## Ti-Pt-Pd compound Ti<sub>4</sub>PtPd in P4/mmm, tetragonal
AM05 results
lowest optical phonon frequency at Γ (imaginary shown as negative): 94.07 cm⁻¹

## Ga<sub>2</sub>Se<sub>2</sub>Te in I4<sub>1</sub>md, tetragonal
PET-OMat-S (machine-learned potential) results
average volume per atom: 30.3 A^3/atom
observed: volume = 28.26 Å³/atom (diffraction)

## tungsten tantalum vanadium carbide WTa<sub>2</sub>V<sub>3</sub>C<sub>3</sub> in P3m1, trigonal
r2SCAN+SOC results
average volume per atom: 12.1 A^3/atom

## titanium arsenide TiAs in P-6m2, hexagonal
DFT (LDA) results
average volume per atom: 16.6 A^3/atom

## VNi5 in C2/m, +1.5% uniaxial strain along [001]
DFT (r2SCAN) results
density of states within about 0.2 eV of the Fermi energy: 0.992 states/eV per atom

## SnSiP<sub>2</sub> in I-42d, tetragonal
SCAN+rVV10 results
heat of formation: 0.07 eV/atom

## Ca-Pd-Ag-Ga compound CaPdAgGa in R3m, rhombohedral, at the lattice parameters of CaPdCuGa
DFT (r2SCAN) results
density of states within about 0.2 eV of the Fermi energy: 0.455 states/eV per atom
average band velocity magnitude at E<sub>F</sub>: 7.439 10⁵ m/s
ħω_p (directional average): 6.483 eV
ω<sub>p</sub> (basal plane): 7.382 eV
intraband plasma frequency ω<sub>p</sub> (E ∥ c): 4.134 eV
mean ρ<sub>0</sub> × λ over crystal directions: 10.38 10⁻¹⁶ Ω m²

## CrCaOS in Cmc2<sub>1</sub>, orthorhombic
DFT (r2SCAN) results
average volume per atom: 17.3 A^3/atom

## scandium indium nitride Sc<sub>3</sub>InN<sub>4</sub> in I4/mmm, tetragonal, uniaxial strain ∥ [001]: +1%
PBEsol on HSE06 bands + SOC results
spherically averaged electron mobility μ<sub>n</sub> (300 K): 376.9 cm2/V·s
μ<sub>n</sub> (∥ stress, 300 K): 69.70 cm2/V·s
average electron mobility perpendicular to the stress at 300 K: 530.5 cm2/V·s
direction-averaged hole drift mobility at 300 K: 146.8 cm2/V·s
hole mobility parallel to the applied stress at 300 K: 0.941 cm2/V·s
μ<sub>p</sub> (⊥ stress, avg., 300 K): 219.7 cm2/V·s

## barium iron tantalum oxide Ba<sub>2</sub>FeTaO<sub>6</sub> in Fm-3m, cubic
AK13 results
remark: not the ground state
magnetic moment per atom: 0.50 Bohr magnetons per atom

## In2Al2As3Sb in R3m, +3% uniaxial strain along [1-100], other dimensions held
DFT (r2SCAN) results
lowest optical phonon frequency at Γ (imaginary shown as negative): 32.98 cm⁻¹

## scandium zirconium mercury nitride ScZr<sub>2</sub>HgN in P4/mmm, tetragonal
hybrid DFT (HSE06) results
B<sub>0</sub>: 147 GPa

## Mg2CdHgZn2Te6 in P2
hybrid DFT (HSE06) results
theoretical minimum direct energy gap: 1.277 eV

## titanium iridium phosphide TiIr<sub>5</sub>P in P4/mmm, tetragonal, at the lattice parameters of TiPt<sub>5</sub>P
DFT (r2SCAN) results
mean nearest-neighbour distance: 2.549 Å
mean first-shell distance at the Ir site: 2.651 Å

## hafnium zirconium tin sulfide HfZrSnS<sub>6</sub> in Cm, monoclinic
r2SCAN+D3(BJ) results
a-axis length: 19.11 Å
cell parameter along the b axis: 3.646 Å
unit cell dimension c: 5.910 Å
mass density: 4.684 g/cm³
mean nearest-neighbour distance: 2.529 Å
∠(a, c) of the conventional cell: 90.78 degrees

## SnGe<sub>2</sub>Si<sub>5</sub> in P-42m, tetragonal
PBEsol on HSE06 bands + SOC results
remark: doubtful
spherically averaged electron mobility μ<sub>n</sub> (300 K): 3589 cm2/V·s
in-plane (basal) electron mobility at 300 K: 4199 cm2/V·s
c-axis electron mobility μ<sub>n</sub> (300 K): 2369 cm2/V·s
μ<sub>n</sub> (∥ stress, 300 K): 2369 cm2/V·s
average electron mobility perpendicular to the stress at 300 K: 4199 cm2/V·s

## SeO2 in P212121
DFT (r2SCAN) results
remark: without LO-TO splitting
top zone-centre optical mode: 962 cm⁻¹

## PtSn<sub>3</sub>S<sub>4</sub>Se<sub>4</sub> in P3m1, trigonal
SCAN+rVV10 results
remark: doubtful: the cell isn't fully relaxed
heat of formation: -0.46 eV/atom

## CaClI in C2/m, monoclinic
EV93 results
average ε<sub>∞</sub>: 3.000
orientationally averaged refractive index in the long-wavelength limit: 1.732

## zinc mercury oxide ZnHgO<sub>2</sub> in C2/c, monoclinic, -4.5% equibiaxial strain in (001), other strain components zero
DFT (r2SCAN) results
static relative permittivity: 12.7

## lead zinc selenide PbZn<sub>3</sub>Se<sub>4</sub> in R3m, rhombohedral
DFT-PBEsol results
average volume per atom: 25.5 A^3/atom

## BaYAgSe3 in Cmcm
DFT (r2SCAN) results
average volume per atom: 27.2 A^3/atom
observed: volume = 26.36 Å³/atom (diffraction)

## scheelite-type ScVO4 in I41/a, +1.5% biaxial strain in the (001) plane
DFT (r2SCAN) results
energy relative to the unstrained structure: 4.893 meV atom⁻¹
direction-averaged in-plane stress σ<sub>ip</sub> (positive for tension): 4.864 GPa

## PdZrGeSi in Pmn2<sub>1</sub>, orthorhombic, at the lattice parameters of ZrNiGeSi
DFT-PBEsol results
density of states within about 0.2 eV of the Fermi energy: 0.259 states/eV per atom